Crystal & Space group & Case & Theory & Mean atomic volume [Å³/atom] & expt. \\
\hline
ScSe & F-43m & - & vdW-DF-cx & 26.9 & ScSe (Fm-3m): volume 20.09 Å³/atom (diffraction) \\
MoRh & P4/mmm & - & PBEsol & 14.3 & - \\
LaCuAl2Ga & I4mm & +3% biaxial strain in the (001) plane & PBEsol+D3(BJ) & 18.9 & - \\
CsKAg2O4 & C2 & -1% biaxial strain in the (001) plane & SevenNet-l3i5 (machine-learned potential) & 23.3 & - \\
BaRhSiO6 & P312 & - & r2SCAN & 13.7 & - \\
Mg2Nb2Zr & I4/mmm & - & PET-OMAD-S (machine-learned potential) & 19.6 & - \\
LiMg & P-6m2 & - & OFR2 & 20.9 & - \\
CaScTaAu2 & I-4m2 & - & PET-MAD-S 1.6 (machine-learned potential) & 22.8 & - \\
MoTa2W3 & P4/mmm & - & EAM (force field) & 16.5 & - \\
wurtzite GaAs & - & -1% biaxial strain in the (11-20) plane & LDA & 22.0 & unstrained GaAs (F-43m): volume 22.59 Å³/atom (diffraction) \\
L10 PdCd & - & - & HSE03+SOC & 17.1 & volume 16.64 Å³/atom (diffraction) \\
CsVN2 & Fd-3m & - & HSE06 & 17.7 & - \\